Calculated properties

TaTi3Ru2Rh2Co4Al4 in Fmm2; SCAN+rVV10 (remark: doubtful: it includes the strain energy of another functional's geometry); ΔH_mix relative to Ti₂RuRhCo₂Al₂ (P4̄m2) and Ta₂RuRhCo₂Al₂ (P4̄m2) 54.91 meV atom⁻¹
(0001)-oriented Co₄Fe₃Ge₂ surface in P3̄m1, 7.4-Å-thick slab; PBEsol+DMFT; theoretical electronic band gap 0.0 eV
Sn₃Ba₄TeS₁₂ in Pm; GGA-PBEsol; D_calc 4.657 g/cm3; avg. NN distance rNN 2.644 angstrom; unit-cell edge length a 6.507 angstrom; b-axis length 6.887 angstrom; cell parameter along the c axis 11.28 angstrom; lattice parameter β (conventional cell) 90.01 degrees
Al₃Fe₄, (001)-oriented slab, thickness ≈ 10 Å, indexed as {100} in the underlying cubic cell, In substituted for the outermost Al; GGA-PBEsol; magnetic moment per atom 1.2 μB per atom
Cu₂SiO₃ in Cmc2₁, Al(Si) defect, 1 of 6 replaced; r²SCAN; net spin magnetization integrated over the cell 1 μ_B; maximum spin magnetic moment on a single atom 0.107 μ_B
Al₃AgCuSc in P6₃/mmc; WC; theoretical electronic band gap 0.0 eV
(100)-oriented Pt₂Mo surface in Immm, 8.2-Å-thick slab; HSE06; density of states N(E) averaged over approximately EF ± 0.2 eV 0.446 states/eV per atom
Sn₃Pd₂RhYLa₂ in Amm2; BEEF-vdW; density of states N(E) averaged over approximately EF ± 0.2 eV 0.485 states/eV per atom
TaNbN2 in P-62m, (10-10) surface, 5.9 Å film; HSE06; workfunction 4.4 eV
kawazulite (Bi₂Te₂Se), Zr(Bi) defect, 1 of 14 replaced; SG4; theoretical maximum gap around the Fermi energy 0.528 eV; theoretical E_LUMO − E_HOMO 0.000 eV [experimental value: undoped Bi2Te2Se (kawazulite, rhombohedral tetradymite-type, R-3m): band gap = 0.3 eV (single crystal, 295 K, infrared reflectance with Kramers-Kronig analysis)]
TiHf₂Te₆ in C2/m; r²SCAN (remark: doubtful: it includes the strain energy of another functional's geometry); E_form -0.9 eV atom⁻¹
YHBrI in P63mc, sheet, 1 layer; HISS; theoretical lowest direct bandgap 4.856 eV